DFT results

[revPBE] LuCd4O(BO3)3 (Cm): formation energy from the elements = -1.88 eV/atom
[B3LYP] tetragonal CaC2 (I4/mmm, no. 139): formation energy from the elements = -0.23 eV/atom; vs measured: formation enthalpy -59.8 kJ/mol (C11, 298 K)
[BLYP] CaF2-type CoSi2: formation energy from the elements = -0.22 eV/atom; vs measured: formation enthalpy -98.7 kJ/mol, or -0.341 eV/atom (powder, 298 K, Knudsen effusion mass spectrometry)
[B3LYP] hexagonal Zn2Mo3O8 (P6_3mc, no. 186): formation energy from the elements = -1.98 eV/atom